Computed values

crystal & space group & system & method & remark & volume [Å³/atom] & experimental value \\
\hline
alpha-B & R-3m & +1.6% uniaxial strain along [11-20] & MACE-MPA-0 (machine-learned potential) & - & 7.2 & unstrained B (R-3m): volume = 7.32 Å³/atom (diffraction) \\
trigonal ordered GaP0.375Sb0.625 & P3m1 & - & PBEsol & - & 25.3 & - \\
triclinic C13H16Ru & P-1 & - & r2SCAN+D3(BJ)-ATM & doubtful: the cell isn't fully relaxed & 8.4 & volume = 8.54 Å³/atom (100 K, diffraction) \\
hexagonal SrCuSn & P63/mmc & - & r²SCAN & - & 27.2 & - \\